Computed values

formula  space group  method  volume [Å³/atom]  experiment
Eu<sub>3</sub>Sb<sub>4</sub>S<sub>9</sub>  Pnma  PBE+D3  23.3  volume = 24.77 Å³/atom (diffraction)
monoclinic Li<sub>2</sub>ZrO<sub>3</sub>  -  MS2  10.0  -
TlAgSe<sub>2</sub>  P-31m  r2SCAN+D4  27.8  volume = 28.01 Å³/atom (diffraction)
CePt  Cmcm  r2SCANh  24.5  volume = 23.78 Å³/atom (diffraction)
CoPdO<sub>2</sub> delafossite  -  revPBE  10.8  -
AlN  F-43m  rev-vdW-DF2  10.6  AlN (P63mc): volume = 10.43 Å³/atom (diffraction)
YFe3  R-3m  MACE-MPA-0 (a learned potential that was trained on PBE), at its own relaxed structure and not DFT's  15.6  -
D024 TiPd<sub>3</sub>  -  optB86b-vdW  14.8  TiPd3 (Pm-3m): volume = 13.94 Å³/atom (diffraction)
δ-NbNi<sub>3</sub>  -  DFT-LDA  11.6  volume = 12.32 Å³/atom (diffraction)
szomolnokite (FeSO<sub>4</sub>·H<sub>2</sub>O)  C2/c  B3LYP  10.7  volume = 10.12 Å³/atom (diffraction)
LaNi<sub>12</sub>B<sub>6</sub>  Cmc2<sub>1</sub>  vdW-DF2  11.2  volume = 10.37 Å³/atom (diffraction)
double perovskite Ba₂CoWO₆  -  BLYP  14.1  volume = 13.30 Å³/atom (diffraction)
antifluorite K<sub>2</sub>Te  -  r2SCAN meta-GGA  45.8  volume = 45.15 Å³/atom (diffraction)
L12 Mn<sub>3</sub>Ir  Pm-3m  AM05  11.8  -
FeB-type LaSi  Pnma  RPBE  26.3  volume = 25.16 Å³/atom (diffraction)
melilite-type Sr<sub>2</sub>CdGe<sub>2</sub>OS<sub>6</sub>  -  DFT (PBEsol)  23.6  -